We ran r2SCAN meta-GGA on K2Ba3Fe8Co2As10 (C2/m) and found that its magnetic moment is 0.0 μB per atom.
We ran r2SCAN+U on NiAs2O6 (P-31m) and found that its largest atom-resolved magnetic moment is 1.75 μ_B, its magnetization is 0.00 T and its magnetic energy difference ΔE = E_other − E_FM (lowest-energy other order) is -6.5 meV per magnetic atom. In experiments on it, the ordered moment is 2.11 μB (for Ni, neutron powder diffraction).